Calculated properties

Cu2AlBS4 (Pmn21)
functional: DFT-r2SCAN
density: 3.77 g/cm³
energy above competing phases: 28 meV/atom
cohesive energy: 4.35 eV/atom

Mn3Sr5As2F10 (Cm, #8), transition: Curie
functional: PBE+U linear response, mean field
mean-field Curie temperature by linear response: 818 K

PdNa2H3 (Immm, #71)
functional: r²SCANh
volume: 14.4 Å³/atom

AgAsS2 (R-3, #148)
functional: r²SCANh
magnetic moment: 0.00 μB/atom

Pt2Mo (Immm, #71), compare: mixture
functional: DFT (LDA)
volume in LDA: 14.61 Å³ per atom
formation energy in LDA: -0.416 eV per atom
measured: volume 14.77 Å³/atom (diffraction)

TiTe2O6 (P3, #143)
functional: DFT-HSE06
calculated band gap: 4.24 eV

FeSb2O4 (P42/mbc, #135)
functional: r²SCAN+rVV10
formation energy: -1.42 eV/atom

MgFeO2(OH)2 (P1)
functional: r²SCAN+rVV10
magnetic moment: 0.00 μB/atom

Mn2CuSe3 (Cmc21, #36)
functional: r²SCAN+rVV10
magnetic moment: 1.50 μB/atom

ZnKSb (P-6m2, #187)
functional: DFT-r2SCAN
density: 3.97 g/cm³
energy above competing phases: 12 meV/atom
cohesive energy: 2.13 eV/atom

TiPtSr2O6 (I4/m, #87)
functional: DFT-HSE06
volume: 12.0 Å³/atom

BaSrS2 (R-3m)
functional: r²SCANh
volume: 30.2 Å³/atom